Task: estimate the r2SCAN meta-GGA result for ScCdAsSe (P3m1).
Answer: D_calc 5.32 g/cm3, decomposition energy (negative if stable) 65 meV atom⁻¹ and cohesive energy E_c 3.74 eV atom⁻¹

Task: estimate the optB86b-vdW result for rhombohedral germanium monoselenide.
Answer: V/N 23.0 Å³/atom
Measurements on GeSe (Pnma) find a volume of 22.91 Å³/atom (diffraction).

Task: estimate the r2SCAN meta-GGA result for BaMo3N6 (P6322).
Answer: V/N 14.8 Å³/atom

Q: What does r2SCAN meta-GGA give for CaZnPF (R-3m, no. 166)?
A: The computed VBM–CBM gap is 1.83 eV.

Task: estimate the r²SCAN+rVV10 result for ZnGa2SiP4 (I-42m).
Answer: V/N 19.4 Å³/atom

Q: What does r2SCAN meta-GGA give for TiPd3 (P63/mmc, no. 194)?
A: The solar absorptance of a flat surface is 38 %, the −Re(ε)/Im(ε) at a wavelength of 633 nm is 0.00, the 633 nm reflectivity is 63 %, the daylight transmittance at a film thickness of 10 nm is 11 %, the 633 nm reflectivity contrast between light polarizations is 1 points and the intermediate principal plasma energy normalized to the largest is 0.88.

Task: estimate the rev-vdW-DF2 result for NbMo2ReTe8 (Pmm2, no. 25).
Answer: enthalpy of formation -0.25 eV atom⁻¹

Q: What does r2SCAN meta-GGA give for PrScO3 (Pnma)?
A: The D_calc is 5.91 g/cm3 and the decomposition energy (negative if stable) is -60 meV atom⁻¹.
In experiments on it, the density is 5.965 g/cm³ (perovskite, from unit-cell volume).

Task: estimate the r2SCAN meta-GGA result for CdClF (P4/nmm, no. 129).
Answer: ion-clamped dielectric constant 3.57, lowest Γ-point optical vibrational wavenumber 68 1/cm, top of the phonon spectrum at Γ with the LO–TO correction applied 421 1/cm and mean wavenumber of the polar vibrational modes 74 1/cm

Q: What does r2SCAN meta-GGA give for CdIn2 (I4/mmm)?
A: The solar absorptance of a flat surface is 9 %, the −Re(ε)/Im(ε) at a wavelength of 633 nm is 2.96, the 633 nm reflectivity is 91 %, the daylight transmittance at a film thickness of 10 nm is 16 %, the 633 nm reflectivity contrast between light polarizations is 1 points and the intermediate principal plasma energy normalized to the largest is 1.

Q: What does r2SCAN meta-GGA give for Ti3Nb (Cmcm)?
A: The V/N is 17.7 Å³/atom.

Task: estimate the HSE06 hybrid DFT result for ZrIBr (C2/m, no. 12).
Answer: computed VBM–CBM gap 0.93 eV

Task: estimate the HSE06 hybrid DFT result for neodymium cobaltate (NdCoO3) (R-3c, no. 167) (remark: 4f levels left out).
Answer: computed minimum direct band gap 2.84 eV

Q: What does HSE06 hybrid DFT give for BaHCl (P4/nmm)?
A: The computed minimum direct band gap is 4.44 eV.

Task: estimate the r²SCAN+rVV10 result for Ca3In4N3 (I4/mmm).
Answer: enthalpy of formation -0.61 eV atom⁻¹

Q: What does DFT (PBEsol) give for PtTl2 (I4/mcm, no. 140)?
A: The net spin moment is 0.00 μB/atom.

Q: What does r2SCAN meta-GGA give for Sr4Ti5P2O9 (P4/mmm, no. 123)?
A: The D_calc is 4.83 g/cm3, the decomposition energy (negative if stable) is 17 meV atom⁻¹, the cohesive energy E_c is 6.04 eV atom⁻¹ and the Fermi-level density of states is 0.29 per eV per atom.

Q: What does r2SCAN meta-GGA give for Ni2Si3P5 (Imm2, no. 44)?
A: The D_calc is 3.49 g/cm3, the decomposition energy (negative if stable) is 47 meV atom⁻¹, the cohesive energy E_c is 4.32 eV atom⁻¹ and the Fermi-level density of states is 0.33 per eV per atom.

Task: estimate the r²SCAN+rVV10 result for SrZnSb2 (Pnma).
Answer: D_calc 5.97 g/cm3, decomposition energy (negative if stable) -13 meV atom⁻¹, cohesive energy E_c 3.00 eV atom⁻¹ and Fermi-level density of states 0.05 per eV per atom

Task: estimate the G0W0 from r²SCAN result for K2O (Pnma) (start: r²SCAN).
Answer: lowest direct E_g^QP (G0W0 from r2SCAN) 4.54 eV and offset of the smallest direct gap above the band gap in G0W0 starting from r2SCAN 0.00 eV

Task: estimate the r²SCAN+rVV10 result for Cs3LaCu2Te4 (C2/m, no. 12).
Answer: D_calc 5.11 g/cm3, decomposition energy (negative if stable) 8 meV atom⁻¹ and cohesive energy E_c 3.62 eV atom⁻¹

Task: estimate the r2SCAN meta-GGA result for NaLaSn2Se4 (Fmm2).
Answer: V/N 27.9 Å³/atom

Task: estimate the DFT (PBEsol) result for SrBrCl (P4/nmm).
Answer: V/N 27.5 Å³/atom

Task: estimate the HSE06 hybrid DFT result for Li2UF6 (P31m, no. 157).
Answer: V/N 11.3 Å³/atom

Task: estimate the r²SCAN+D4 result for CsCl-type ammonium chloride (P-43m, no. 215).
Answer: V/N 9.2 Å³/atom

Task: estimate the r2SCAN meta-GGA result for NaBiSe2 (R-3m, no. 166).
Answer: V/N 26.9 Å³/atom

Task: estimate the r2SCAN meta-GGA result for SrAl2Si2 (I4/mmm, no. 139).
Answer: enthalpy of formation -0.29 eV atom⁻¹

Task: estimate the r2SCAN meta-GGA result for ZnSbAs (Pna21, no. 33).
Answer: computed VBM–CBM gap 0.59 eV

Task: estimate the r2SCAN meta-GGA result for Ta5Se2 (I4/mmm, no. 139).
Answer: rms Fermi velocity 4.20 10⁵ m/s and mean in-plane plasma energy ħω_p from r²SCAN 4.30 eV

Task: estimate the HSE06 hybrid DFT result for Rb2K2BeP2 (R-3m, no. 166).
Answer: computed VBM–CBM gap 1.69 eV

Task: estimate the r²SCAN, from the optical spectrum result for NaSn2As2 (R-3m).
Answer: conduction-electron plasma energy 2.66 eV

Task: estimate the r2SCAN meta-GGA result for KZnAlN2 (P3m1, no. 156).
Answer: net spin moment 0.00 μB/atom